Computed values

crystal & symmetry & system & measured & theory & remark & highest zone-center phonon [cm-1] \\
\hline
WSSe & No. 187 & - & WSSe (P3m1): highest zone-centre phonon = 422 cm⁻¹ (film, 1 layer, 10 K, Raman) & rev-vdW-DF2 & without LO-TO splitting & 420 \\
TaSTe & - & freestanding sheet, isotropic in-plane strain of +1% & - & PBE & without LO-TO splitting & 313 \\
ScAlN2 & No. 166 & cell parameters taken from InAlN2 & - & PBEsol & without LO-TO splitting & 626 \\
germanium-III & - & +2.4% strain applied along the [110] axis & unstrained Ge (Fd-3m): highest zone-centre phonon = 301 cm⁻¹ (Raman spectroscopy) & CHGNet 0.3.0 (machine-learned potential) & doubtful: it relaxed to a cell whose proportions differ from the given one's by over 8%; without LO-TO splitting & 167 \\
SnGeSe2 & No. 26 & -4.5% strain applied along the [100] axis & - & rVV10 & without LO-TO splitting & 207 \\
CaH2 & Fm-3m & at 4.5 GPa & - & AM05 & without LO-TO splitting & 996 \\
2H-silver aluminium oxide & - & - & AgAlO2 (3-layer polytype, R-3m): highest zone-centre phonon = 711 cm⁻¹ (powder, Raman) & SevenNet-l3i5 (machine-learned potential) & without LO-TO splitting & 681 \\
GeSiN2O & No. 8 & (001) in-plane biaxial strain of -1% & - & PBE & without LO-TO splitting & 961 \\